DFT results

We ran optB88-vdW on WSSe [P-3m1] (-1.2% biaxial strain in the (0001) plane) and found that its calculated minimum direct energy gap is 1.884 eV. As measured, WSSe (alloy, P63/mmc) has an optical gap of 1.77 eV (1 layer, micro-photoluminescence peak). When wurtzite AlN [P63mc] (+1% biaxial strain in the (0001) plane) is calculated with DFT-PBE, the calculated minimum direct energy gap is 3.809 eV. When unstrained AlN (wurtzite, P63mc) is measured, the band gap is 6.28 eV (300 K). We ran DFT-PBEsol on Ag3Cd [Pnnm] (-0.5% biaxial strain in the (100) plane) and found that its average volume per atom is 17.3 Å³ per atom. When WHfCSi [R3m] is calculated with DFT-PBE, the ⟨vF⟩ is 3.764 10⁵ m/s. When Hg3STe2 [P3m1] ([0001] axis strained uniaxially by -0.75%) is calculated with DFT-PBEsol, the average volume per atom is 31.4 Å³ per atom. We ran DFT-HSE06 on ordered Cd0.2Zn0.8Te [I-4m2] and found that its calculated minimum direct energy gap is 1.799 eV. When Pt (platinum) [Fm-3m] is calculated with DFT-PBEsol, the electronic density of states near the Fermi level (within about 0.2 eV) is 1.777 states/eV per atom, the ⟨vF⟩ is 4.330 10⁵ m/s, the G_VRH is 68.70 GPa, the modulus of elasticity (Hill average) is 191.2 GPa, the elastic stiffness constant C11 is 364.1 GPa and the elastic stiffness constant C12 is 256.8 GPa. When it is measured, the shear modulus is 61 GPa (polycrystal, 291 K, pure, cast), the Young's modulus is 170 GPa (polycrystal, wire), the C11 is 346.7 GPa (fcc, 298 K) and the C12 is 250.7 GPa (fcc, 298 K). When Cd2SnO4 [Pbam] is calculated with MACE-MPA-0 (machine-learned potential), the G_VRH is 43.94 GPa, the modulus of elasticity (Hill average) is 119.0 GPa, the VRH Poisson's ratio is 0.354, the polycrystalline longitudinal elastic wave velocity vl is 5.150 km s⁻¹, the transverse elastic wave velocity in the polycrystal is 2.450 km s⁻¹ and the θD from elastic constants is 347.1 K.